Heusler ScPd₂In
functional: optB88-vdW
DOS near E_F (about ±0.2 eV): 0.516 states/eV per atom
⟨v_F⟩: 6.263 10⁵ m/s

ordered Cd₀.₄Zn₀.₆O [Cm, no. 8], -1.2% uniaxial deformation along [100]
functional: PET-MAD-S 1.6 (machine-learned potential)
V/N: 13.3 A^3/atom

Ba₃MgO [Pm3̄m, no. 221], (001) in-plane biaxial strain of -1%
functional: LDA
softest optical mode frequency at q = 0 (negative if unstable): 40.86 cm-1

beta-silver aluminium oxide, +4.5% uniaxial deformation along [001]
functional: SCAN0
calculated bandgap: 3.39 eV
lab value: unstrained AgAlO2 (orthorhombic β, Pna21): band gap = 2.95 eV

LaTaO₄ (lanthanum orthotantalate) [I4₁/a, no. 88]
functional: PET-OMat-S (machine-learned potential)
remark: without LO-TO splitting
highest phonon wavenumber at q = 0 (without LO–TO splitting): 800 cm-1
lab value: LaTaO4 (P21/c): highest zone-centre phonon = 832 cm⁻¹ (polycrystal, 97.5% dense, infrared reflectivity fit)

NbMo2Si6 [C222]
functional: PET-OMat-S (machine-learned potential)
remark: without LO-TO splitting
highest phonon wavenumber at q = 0 (without LO–TO splitting): 415 cm-1

Ir₂ZnGe [Fm3̄m, no. 225]
functional: GGA-PBEsol
second-order elastic constant C44: 72.59 GPa
orientationally averaged unscreened plasma frequency: 4.741 eV
ρ_0λ averaged over transport directions: 16.26 10⁻¹⁶ Ω m²
Poisson's ratio (Hill): 0.405
longitudinal acoustic velocity (polycrystalline average): 4.421 km s⁻¹
polycrystalline shear wave velocity: 1.765 km s⁻¹

Cs₂BrClF₂ [I4mm, no. 107]
functional: GGA-PBEsol
V/N: 29.1 A^3/atom

Pt₄Au [R3̄m, no. 166]
functional: r²SCAN+D3(BJ)-ATM
enthalpy of formation: 0.02 eV/atom

NiY2GeO6 [R-3]
functional: PET-OMat-S (machine-learned potential)
Voigt–Reuss–Hill shear modulus: 53.52 GPa
Young's modulus (Voigt–Reuss–Hill average): 141.2 GPa
second-order elastic constant C11: 263.7 GPa
second-order elastic constant C12: 139.9 GPa
second-order elastic constant C13: 56.72 GPa
second-order elastic constant C33: 183.7 GPa

Mo2PtAg [Pmm2]
functional: r²SCAN
electron-phonon interaction constant lambda: 0.421
300 K electron mean free path: 6.395 nm

CsCl-type RhIn [Pm3̄m, no. 221], (110) in-plane biaxial strain of +1.6%
functional: GGA-PBEsol
V/N: 16.4 A^3/atom
lab value: unstrained RhIn (Pm-3m): volume = 16.32 Å³/atom (diffraction)

CuPdAs [P4/nmm], on the lattice of RhPdAs
functional: SOGGA11
DOS near E_F (about ±0.2 eV): 0.546 states/eV per atom

CdZn3S2Se2 [P3m1]
functional: PET-OMAD-S (machine-learned potential)
V/N: 22.1 A^3/atom

CaY2SnN [P4/mmm]
functional: GGA-PBEsol
DOS near E_F (about ±0.2 eV): 0.413 states/eV per atom
Voigt–Reuss–Hill shear modulus: 63.21 GPa
Young's modulus (Voigt–Reuss–Hill average): 151.9 GPa
second-order elastic constant C11: 187.1 GPa
second-order elastic constant C12: 46.94 GPa
second-order elastic constant C13: 38.34 GPa

TiMoGe [P4/nmm, no. 129]
functional: r²SCAN
enthalpy of formation: -0.19 eV/atom

NaCl-type chromium monocarbide
functional: r²SCAN+SOC
DOS near E_F (about ±0.2 eV): 0.473 states/eV per atom
maximum site-projected spin moment: 2.180 μB
magnitude of the largest atomic orbital magnetic moment: 0.022 μB

NaAgF2 [P21/m], -1% uniaxial strain along [100]
functional: GGA-PBEsol
softest optical mode frequency at q = 0 (negative if unstable): 54.55 cm-1

KAlS₂ [C2, no. 5]
functional: LDA
remark: doubtful: it includes the strain energy of another functional's geometry
enthalpy of formation: -1.34 eV/atom

Ti₄TaCu₃ [P4/mmm, no. 123]
functional: GGA-PBEsol
V/N: 14.6 A^3/atom

Na2La4Ta2S11O [P1], at 1.5 GPa
functional: GGA-PBEsol
V/N: 21.2 A^3/atom

ordered Cd₀.₅Mg₀.₅Se [Pmc2₁, no. 26]
functional: r²SCAN
enthalpy of formation: -1.12 eV/atom

HfZrMoIr [F4̄3m, no. 216]
functional: r²SCAN
remark: without LO-TO splitting
highest phonon wavenumber at q = 0 (without LO–TO splitting): 198 cm-1

Cu₂InBS₄ [I4̄, no. 82]
functional: DD-r²SCANH
calculated E_g^dir: 2.509 eV

TaCu₅ [P4/mmm, no. 123]
functional: PET-MAD-S 1.6 (machine-learned potential)
remark: doubtful: it relaxed to a cell whose proportions differ from the given one's by over 8%
V/N: 12.6 A^3/atom

KPtF₆ (potassium hexafluoroplatinate(V)) [R3̄, no. 148]
functional: rVV10
remark: doubtful: it includes the strain energy of another functional's geometry
enthalpy of formation: -1.86 eV/atom

SnAgGe [F4̄3m, no. 216]
functional: LDA
DOS near E_F (about ±0.2 eV): 0.547 states/eV per atom

ScCu₂GaO₄ [P3̄m1, no. 164], (0001) in-plane biaxial strain of +0.75%
functional: RS-DDH
calculated E_g^dir: 3.528 eV

double perovskite Ba2MnWO6 [Fm-3m]
functional: PBEsol+U
remark: not the ground state
maximum site-projected spin moment: 4.202 μB
lab value: ordered moment = 4.5 μB (for Mn, give or take 0.1, at 2 K, by neutron diffraction, on a powder)

Ca₂ZnNi₂ [Immm, no. 71], cell parameters taken from Ca₂MgNi₂
functional: HSE
remark: without LO-TO splitting
highest phonon wavenumber at q = 0 (without LO–TO splitting): 206 cm-1

Sr2InBiO6 [C2/m]
functional: GGA-PBEsol
remark: doubtful
reciprocal of the direction-averaged inverse hole effective mass: 1.980 m_0

YLuZrP₃ [Cmcm, no. 63]
functional: GGA-PBEsol
remark: doubtful: it relaxed to a cell whose proportions differ from the given one's by over 8%
longitudinal acoustic velocity (polycrystalline average): 5.800 km s⁻¹
polycrystalline shear wave velocity: 3.460 km s⁻¹
θ_D from the mean sound velocity: 421.3 K